Within DFT (PBE), MnFeP8 (Cc) is found to have a maximum site-projected spin moment of 0.820 Bohr magnetons.

Within hybrid DFT (HSE06), NiNbO4 (nickel niobium oxide) (No. 13) (with the lattice vectors of FeNbO4) is found to have a maximum site-projected spin moment of 0.989 Bohr magnetons.

CaCr2Ga2O7 (C2/c) was studied in DFT (r2SCAN), where its maximum site-projected spin moment equals 2.870 Bohr magnetons.

rhombohedral BiFeO3 (R3c) (+1% biaxial strain in the (0001) plane, other dimensions held) was studied in DFT (PBE), where its maximum site-projected spin moment equals 3.716 Bohr magnetons, its total energy per atom referenced to zero strain equals 2.036 meV atom⁻¹ and its average in-plane stress (tensile positive) equals 2.893 GPa. When unstrained BiFeO3 (rhombohedrally distorted perovskite, R3c) is measured, the ordered moment is 4.11 μB (single crystal, for Fe).

Within DFT (r2SCAN), TlNiSnO4 (thallium nickel tin oxide) (No. 164) is found to have a maximum site-projected spin moment of 1.660 Bohr magnetons.

Within DFT (r2SCAN), FeLa2BiO6 (iron lanthanum bismuth oxide) (No. 148) ([1-100] axis strained uniaxially by -0.8%) is found to have a maximum site-projected spin moment of 4.089 Bohr magnetons, a total energy per atom referenced to zero strain of 0.470 meV atom⁻¹ and an applied uniaxial stress (σ > 0 for tension) of -1.169 GPa.

TiVO4 (I-4m2) (-1.2% uniaxial strain along [001]) was studied in DFT (PBE), where its maximum site-projected spin moment equals 0.970 Bohr magnetons, its total energy per atom referenced to zero strain equals 0.506 meV atom⁻¹ and its applied uniaxial stress (σ > 0 for tension) equals -1.168 GPa.

Within DFT (r2SCAN), Ca5V4NiO15 (P-3m1) is found to have a maximum site-projected spin moment of 1.540 Bohr magnetons.

LaBi3Fe4O12 (Pm) was studied in DFT (r2SCAN), where its maximum site-projected spin moment equals 4.010 Bohr magnetons.

Within DFT (PBE), Co21Ga2B6 (cobalt gallium boride) (No. 225) is found to have a maximum site-projected spin moment of 1.670 Bohr magnetons.

MnCl2 (P-3m1) (on the lattice of NiCl2) was studied in DFT (LDA), where its maximum site-projected spin moment equals 4.402 Bohr magnetons.

Within DFT (r2SCAN), MnGeO4 (No. 65) (remark: not the ground state) is found to have a maximum site-projected spin moment of 2.763 Bohr magnetons.

Ba4Co6WO16 (barium cobalt tungsten oxide) (No. 119) was studied in PBE+U, where its maximum site-projected spin moment equals 2.920 Bohr magnetons.

BaMnSb2 (I4/mmm) was studied in DFT (PBEsol), where its maximum site-projected spin moment equals 3.607 Bohr magnetons. In experiments on it, the ordered moment is 3.95 μB (for Mn, at 4 K, by neutron diffraction, on a single crystal).

MnCr2O4 (manganese chromium oxide) (No. 216) was studied in hybrid DFT (HSE06), where its maximum site-projected spin moment equals 4.006 Bohr magnetons.

Within SCAN, LiFe2AgO6 (lithium iron silver oxide) (No. 155) is found to have a maximum site-projected spin moment of 1.826 Bohr magnetons.